Computed values

D0c AlPt3; DFT (PBEsol); cell volume per atom: 15 Å^3/atom
TiAg (P4/nmm); DFT (PBEsol); D_calc: 7.882 g/cm3; mean nearest-neighbour distance: 2.750 Å; unit cell dimension a: 3.234 Å; length of lattice vector c: 6.275 Å; average distance from the Ti site to its 14 nearest neighbors: 2.956 Å; vs measured: a = 2.903 Å
cubic BaSnO3 (Pm-3m), at 5 GPa; PBE+D3(BJ)+SOC; electron band mass: 0.13 m_e; vs measured: BaSnO3 (cubic perovskite, Pm-3m): electron mass = 0.36 m_e (film, 7.6e+20 carriers per cm³, degenerate n-type)
Zn2SSe (P-4m2, No. 115), (001)-plane biaxial strain: +4.5%, cell clamped out of plane; GW (G0W0 from PBE); theoretical minimum direct energy gap: 2.204 eV
palladium; DFT (r2SCAN) (remark: doubtful); DOS within ~0.4 eV of E_F: 1.578 states/eV per atom
TiMoN (R3m); DFT (PBEsol); bulk modulus: 244 GPa
chalcopyrite AgAlS2 (I-42d); DFT (PBEsol) (remark: without LO-TO splitting); highest phonon wavenumber at q = 0 (without LO–TO splitting): 435 cm-1
AlSb (F-43m); DFT (PBEsol); cell volume per atom: 29 Å^3/atom; vs measured: volume = 28.86 Å³/atom (diffraction)
beryllium (P63/mmc, No. 194); DFT (PBE); cell volume per atom: 8 Å^3/atom; vs measured: volume = 8.11 Å³/atom (diffraction)
zinc-blende InP (F-43m), -1% uniaxial strain along [111]; GW (G0W0 from PBE); theoretical minimum direct energy gap: 1.172 eV; vs measured: unstrained InP (F-43m): band gap = 1.35 eV (300 K)
gallium(III) antimonide; r2SCAN+D3(BJ); theoretical band gap: 0.5 eV; vs measured: band gap = 0.68 eV (sphalerite, 298 K)
D022 titanium trialuminide (I4/mmm, No. 139); DFT (r2SCAN); bulk resistivity × MFP, basal plane: 14.00 10⁻¹⁶ Ω m²; out-of-plane (c-axis) ρλ product: 15.68 10⁻¹⁶ Ω m²
Li2RhGa intermetallic (F-43m, No. 216); DFT (LDA); DOS within ~0.2 eV of E_F: 0.321 states/eV per atom; average Fermi velocity: 7.923 10⁵ m/s
tantalum monoarsenide (P-62m, No. 189); DFT (PBEsol); cell volume per atom: 20 Å^3/atom
calcite-type cadmium(II) carbonate, 12 GPa; DFT (PBEsol); volumetric change: -9.788 %
B2 TiRu (Pm-3m); DFT (PBEsol); bulk modulus: 234 GPa